First-principles data

rhombohedral Ba3Lu4O9 (R3, no. 146), -2.4% isotropic strain within the (10-10) plane; WC; theoretical band gap: 3.42 eV; vs experiment: unstrained Ba3Lu4O9 (R3): band gap = 5.64 eV (powder, diffuse reflectance)
orthorhombic Ga2BN2P (Imm2, no. 44), +1% axial strain in the [001] direction; GGA-PBEsol; cell volume per atom: 11.6 Å^3/atom
hexagonal Hf4ZnC2S (P-6m2, no. 187), constrained to the Hf4ZnN2S lattice; r²SCAN; mean distance to the closest neighbouring atom: 2.374 Å; mean C-site bond distance (CN = 6): 2.253 Å
triclinic NbTe2Br2 (P-1, no. 2), +4.5% isotropic strain within the (001) plane; PET-OMat-S+D3(BJ) (machine-learned potential); energy difference ΔE with respect to the unstrained lattice: 28.99 meV per atom; avg. in-plane stress (+ = tension): 3.388 GPa